Computed values

[PBE+D3(BJ)] MoTeSe in R3m: V/N = 22 Å³/atom
[LDA] Zn₃MgO₄ in P3m1: conduction-band effective mass = 0.21 m0
[AM05] SnSi2Ge3 in I-4m2 (remark: doubtful: the gap is so narrow that the bands may be inverted): hole eff. mass (directional harmonic avg.) = 0.070 m0
[SevenNet-l3i5+D3(BJ) (machine-learned potential)] Mg4CdO5 in Immm: compression modulus = 155 GPa
[rigid-ion Morse (force field)] Ba2ZrTiO6 in Amm2, +1% biaxial strain in the (001) plane (remark: doubtful): V/N = 14 Å³/atom
[PBE] TiSi₃O₈ in Immm: mass density = 4.129 g/cc, mean distance to the closest neighbouring atom = 1.798 Å, lattice constant a = 5.552 Å, b-axis lattice constant = 6.081 Å, c-axis length = 6.196 Å, average of the 6 shortest interatomic distances from the Ti site = 1.931 Å
[GFN1-xTB (tight binding)] CaGa4O7 in C2/c: V/N = 13 Å³/atom [measured: volume = 13.36 Å³/atom (diffraction)]
[PBEsol] LaPtSn in F-43m: V/N = 26 Å³/atom [measured: LaPtSn (Pnma): volume = 23.63 Å³/atom (diffraction)]
[r2SCAN] Bi₃Sn₂In₃Au₇ in P3m1 (remark: doubtful: it includes the strain energy of another functional's geometry): ΔHf = 0.0 eV/atom
[r2SCAN] Pb₂Mg₂Se₃Te in P3m1: hole eff. mass (directional harmonic avg.) = 1.043 m0
[r2SCAN] Mg2CdZnSe4 in P4/mmm, -1.5% biaxial strain in the (110) plane: V/N = 20 Å³/atom
[r²SCAN0] GeO₂ in P4₂/mnm, lattice fixed to that of TiO₂: calculated band-gap energy = 3.6 eV [measured: unstrained GeO2 (rutile, P42/mnm): optical gap = 5.35 eV (direct-allowed transition)]
[PBEsol] InAlSc₃YN₆ in Pmm2, uniaxial [100] strain of -1.6%: calculated band-gap energy = 0.6 eV
[MACE-MPA-0 (machine-learned potential)] TiO₂ in P3₁21: V/N = 20 Å³/atom [measured: TiO2 (P42/mnm): volume = 10.39 Å³/atom (diffraction)]
[PBEsol] Co2ZrSnH6 in Amm2, +1.6% biaxial strain in the (001) plane, other dimensions held: mean distance to the closest neighbouring atom = 1.730 Å, min. H–1NN distance = 1.547 Å, longest H bond length in the first coordination shell = 1.753 Å
[PBE] AlCuO₂ in P4mm (remark: doubtful: it includes the strain energy of another functional's geometry): ΔHf = -1.3 eV/atom
[PBE] PdV₆Si in Pm3̄: ΔHf = -0.3 eV/atom
[LDA] VNbTaN₃ in P3m1, uniaxial [11̄00] strain of +1%: mean transverse strain ε_trans = -0.211 %
[PBE] Ga₄Eu in I4/mmm, biaxially strained by +4.5% in the (001) plane, cell otherwise fixed: magnetic moment = 1.4 μB/atom [measured: unstrained Ga4Eu (I4/mmm): saturation moment per atom = 1.38 μB (single crystal, in a saturating field, saturation magnetization)]
[revTPSS] ReTaS₂Se₂ in P6̄m2: near-Fermi-level density of states (DOS, window half-width ≈ 0.2 eV) = 0.721 states/eV per atom
[PBE] AlGa₂P₂Sb in P3m1: ΔHf = -0.3 eV/atom
[SevenNet-0 (machine-learned potential)] TiMg₂SiO₆ in R3̄, ordering with R3̄ symmetry, 0% of pairs unlike: ΔHf = -2.8 eV/atom
[PBE] SnZrS₄ in Cmmm: V/N = 24 Å³/atom
[PBE] BiSb₃Zr₄O₁₄ in R3̄m: conduction-band effective mass = 0.56 m0